First-principles data

Compound; Symmetry; Case; Functional; Remark; Result; lab value
SnCd2Zn3O6; P3m1; -; PBE; -; formation energy -1.15 eV per atom; -
cubic strontium titanate; Pm-3m; -1% (001) biaxial strain; PET-MAD-S 1.6 (machine-learned potential); -; volume 11.8 Å³ per atom; unstrained SrTiO3 (Pm-3m): volume 11.85 Å³/atom (diffraction)
Hf2ZrTiO8; Cmm2; -; PW91; -; hole mass (harmonic mean over directions) 2.172 m_e; -
Ba2ZrTe4 (barium zirconium telluride); I4/mmm; -; RPBE; doubtful; density of states within about 0.2 eV of the Fermi level 0.122 states/eV per atom; -
P2Se3; -; sheet; PBEsol; -; "lattice constant a 4.241 Å; lattice constant b 11.43 Å; mean distance to the nearest neighbour 2.287 Å; height between the outermost atoms 2.773 Å; shortest distance from P to its first shell of neighbours 2.279 Å; longest distance from P to its first shell of neighbours 2.318 Å"; -
SrMg3 intermetallic; P6_3/mmc; (0001) biaxial strain, ε∥ = +2.25%, ε⊥ = 0; PBEsol; -; "density of states within about 0.2 eV of the Fermi level 0.687 states/eV per atom; mean in-plane stress, positive in tension 1.323 GPa"; -
NaSb (sodium antimonide); P2_1/c; (100) biaxial strain, ε∥ = -2.4%, ε⊥ = 0; r²SCAN+rVV10; -; electron effective mass 0.28 electron masses; -
Rb2Sn2H5Br; P4/mmm; external pressure of 3 GPa; PBE; doubtful; density of states within about 0.2 eV of the Fermi level 0.070 states/eV per atom; -
AgAu2In intermetallic; F-43m; -; PBEsol; -; "density 14.25 g/cm³; mean distance to the nearest neighbour 2.858 Å; lattice constant a 6.599 Å; mean distance from the In site to its 8 nearest neighbours 2.858 Å"; -
Bi2MnAlO6 (bismuth manganese aluminum oxide); P4/mmm; external pressure of 8 GPa; PBE; -; "lattice constant a 3.810 Å; lattice constant c 7.524 Å; density 9.058 g/cm³; mean distance to the nearest neighbour 2.041 Å"; -
W2Mo2S7Se; Pm; uniaxially strained by -1% along [010]; GFN1-xTB (tight binding); -; "hole mass (harmonic mean over directions) 0.928 m_e; energy relative to the unstrained cell 0.961 meV/atom; uniaxial stress, positive in tension -1.753 GPa"; -
Ta2MoCo9 intermetallic; R-3m; uniaxially strained by +0.8% along [0001]; PET-OMat-S (machine-learned potential); -; "energy relative to the unstrained cell 0.878 meV/atom; uniaxial stress, positive in tension 2.917 GPa"; -
Ba2TiSnO6 (barium titanium tin oxide); Amm2; -; PBE0; -; calculated smallest direct gap 4.895 eV; -
MgZnS2; P3m1; -; PBE; -; volume 21.6 Å³ per atom; -
CaAl2HfO6 (calcium aluminum hafnium oxide); Imm2; -; LDA; -; electron effective mass 1.10 electron masses; -
MnFe5Se6; P-3m1; +2.4% biaxial strain in the (0001) plane; LDA; -; strain normal to the (0001) plane -2.865 %; -
InGa2B2P5; I-4m2; -; PBEsol; -; "lattice constant a 3.579 Å; lattice constant c 26.85 Å; density 4.159 g/cm³; mean distance to the nearest neighbour 2.180 Å"; -
Ca2ScNbO6; P4/mmm; on the lattice of Sr2ScNbO6; HSE06; -; calculated band gap 2.61 eV; -
LaTiO2S; P4/mmm; -; MACE-MPA-0 (machine-learned potential); without LO-TO splitting; highest zone-center phonon 380 cm⁻¹; -
FeCo2Ni4Au intermetallic; Pmm2; +1% (100) biaxial strain; PBEsol; -; magnetic moment 1.03 μB per atom; -
MoReSe4 (molybdenum rhenium selenide); P-6m2; external pressure of 1.5 GPa; r²SCAN+D3(BJ); -; volume 19.8 Å³ per atom; -
antimony telluride; R-3m; -; PBE+D3(BJ); -; elastic constant C44 37.19 GPa; -
Sn3GeSi2N8; Pm; +1.5% (100) biaxial strain; GLLB-SC; -; calculated band gap 2.63 eV; -
tetragonal hafnium oxide; -; -; HSE06; -; calculated smallest direct gap 6.428 eV; HfO2 (phase not stated): smallest direct gap 5.9 eV
NaIF2; R-3m; -; GW (G0W0 from PBE); -; calculated band gap 5.59 eV; -
NiIn3; Pm-3m; -; PBEsol; -; volume 19.6 Å³ per atom; -
Y2InGaO6 (yttrium indium gallium oxide); P-6m2; -; PBE; -; electron effective mass 0.37 electron masses; -
Al2PAs; P-4m2; shear strain of +1.8% between the [100] and [001] directions; PBE0; -; calculated smallest direct gap 2.817 eV; -
perovskite NdNiO3; Pnma; -; PBE+U; -; "lattice constant a 5.518 Å; lattice constant b 7.719 Å; lattice constant c 5.425 Å"; a = 5.382, b = 7.61, c = 5.389 Å (diffraction, on the paper's own axes)
Sr2OsGeO6; Fm-3m; -; revPBE; -; formation energy -1.70 eV per atom; -
R8 silicon; R-3; -; EDIP (force field); doubtful: it relaxed to a cell whose proportions differ from the given one's by over 8%; "transverse speed of sound in a polycrystal 2.215 km/s; elastic Debye temperature 283.8 K"; Si (Fd-3m): transverse speed of sound 5.32 km/s (298 K, quasi-isotropic), Debye temperature 645 K (compiled low-temperature limit)
B2 YZn; -; -2% (111) biaxial strain; PBE; -; volume 22.3 Å³ per atom; unstrained YZn (Pm-3m): volume 22.90 Å³/atom (diffraction)